First-principles data

antifluorite Be2Si, under biaxial strain of +1% in the (001) plane, other dimensions fixed
functional: PBEsol
mean distance to the nearest neighbour: 2.292 Å
shortest distance from Si to its first shell of neighbours: 2.292 Å
longest distance from Si to its first shell of neighbours: 2.292 Å

cubic strontium tin oxide, external pressure of 12 GPa
functional: SevenNet-l3i5 (machine-learned potential)
longitudinal speed of sound in a polycrystal: 7.220 km/s
transverse speed of sound in a polycrystal: 4.044 km/s
elastic Debye temperature: 570.8 K

BeZnSeTe in P3m1, +0.75% biaxial strain parallel to (0001)
functional: PBE
energy relative to the unstrained cell: 0.950 meV/atom
mean in-plane stress, positive in tension: 0.932 GPa

intermetallic LaPb3 in Pm-3m, constrained to the LaIn3 lattice
functional: CHGNet 0.3.0 (machine-learned potential)
shear modulus (Hill average): 7.96 GPa
Young's modulus (Hill average): 23.13 GPa
elastic constant C11: 85.02 GPa
elastic constant C12: 80.03 GPa
elastic constant C44: 16.40 GPa
Poisson's ratio (Hill average): 0.453

WMoO6 in Imma, +1% biaxial strain in the (100) plane, other dimensions held
functional: r2SCAN
calculated band gap: 0.47 eV

Nb3AlC2N2 in Cm
functional: LAK
remark: doubtful: it includes the strain energy of another functional's geometry
formation energy: -0.51 eV per atom

ZrSn2SiO8 in P3m1
functional: SevenNet-0 (machine-learned potential)
formation energy: -2.10 eV per atom

titanium orthosilicate (TiSiO4) in F-43m, -1.5% biaxial strain parallel to (001)
functional: PBE
lowest optical phonon at the zone centre (negative if imaginary): -57.89 cm⁻¹
mean electronic relative permittivity: 2.597
long-wavelength refractive index (mean over directions): 1.611
birefringence (extraordinary less ordinary index): 0.023

wurtzite aluminum monophosphide
functional: r2SCAN
volume: 20.6 Å³ per atom

calcium iron zirconium oxide (CaFe2ZrO6) in R3
functional: CHGNet 0.3.0 (machine-learned potential)
remark: doubtful: it relaxed to a cell whose proportions differ from the given one's by over 8%
shear modulus (Hill average): 46.47 GPa
Young's modulus (Hill average): 123.7 GPa
elastic constant C11: 213.0 GPa
elastic constant C12: 120.0 GPa
elastic constant C13: 77.38 GPa
elastic constant C33: 151.7 GPa

WMoS4, sheet, +1% biaxial strain in its plane
functional: PBE
remark: without LO-TO splitting
highest zone-center phonon: 442 cm⁻¹

intermetallic Mn2PdZn in P4/mmm, +1.2% biaxial strain parallel to (001)
functional: PET-OMat-S (machine-learned potential)
remark: not the ground state
volume: 14.8 Å³ per atom

cubic CsPbCl3 in Pm-3m, -0.8% biaxial strain in the (111) plane
functional: PBE
volume: 36.6 Å³ per atom
experiment: unstrained CsPbCl3 (Pm-3m): volume = 35.22 Å³/atom (diffraction)

intermetallic ZrV in Cmmm
functional: PBEsol
remark: doubtful
magnetic moment: 0.32 μB per atom

ordered Zr0.25Ti0.75O2 in P2/m, -1.5% biaxial strain parallel to (100)
functional: GFN1-xTB (tight binding)
hole mass (harmonic mean over directions): 1.041 m_e
energy relative to the unstrained cell: 3.291 meV/atom
mean in-plane stress, positive in tension: -3.530 GPa

Ga3AlAs3Sb in P3m1
functional: GFN1-xTB (tight binding)
bulk modulus: 59 GPa